zincblende SiGe (F-43m), -1.6% biaxial strain in the (001) plane / DFT (PBEsol) / static permittivity 14.8
cubic AlP, +0.8% biaxial strain in the (110) plane / DFT (PBE) / static permittivity 10.5; vs experiment: unstrained AlP (F-43m): static permittivity = 9.8 (300 K)
tetragonal LiNaO (P4/nmm), -1.6% biaxial strain in the (001) plane / DFT (PBEsol) / static permittivity 9.2
tetragonal HfZr3O8 (P-4m2) / DFT (PBEsol) / static permittivity 54.7
monoclinic Al8P3As5 (Pm), -2.4% uniaxial strain along [001] / DFT (PBEsol) (remark: doubtful) / static permittivity 11.1
InAl5P6 (P31m) / DFT (PBE) / static permittivity 11.0
rhombohedral BaTiO3 (R3m) / DFT (PBE) / static permittivity 31.5; vs experiment: static permittivity = 500 (trigonal, 173 to 203 K, approximate, below 1e8 Hz)
cubic La2O3, +0.8% biaxial strain in the (111) plane / DFT (r2SCAN) / static permittivity 17.7; vs experiment: La2O3 (Ia-3): static permittivity = 16 (film, 9 nm, MOS capacitance at room temperature)
hexagonal NaO (P-62m) / DFT (PBEsol) / static permittivity 5.8
trigonal HgAs2O6 (P-31m), +2.25% biaxial strain in the (0001) plane / DFT (PBEsol) (remark: doubtful) / static permittivity 14.8
rhombohedral ScGaN2 (R-3m), +0.5% biaxial strain in the (0001) plane / DFT (PBE) / static permittivity 55.6
cubic Ba2CaTeO6 (Fm-3m), at 12 GPa / DFT (PBE) / static permittivity 15.4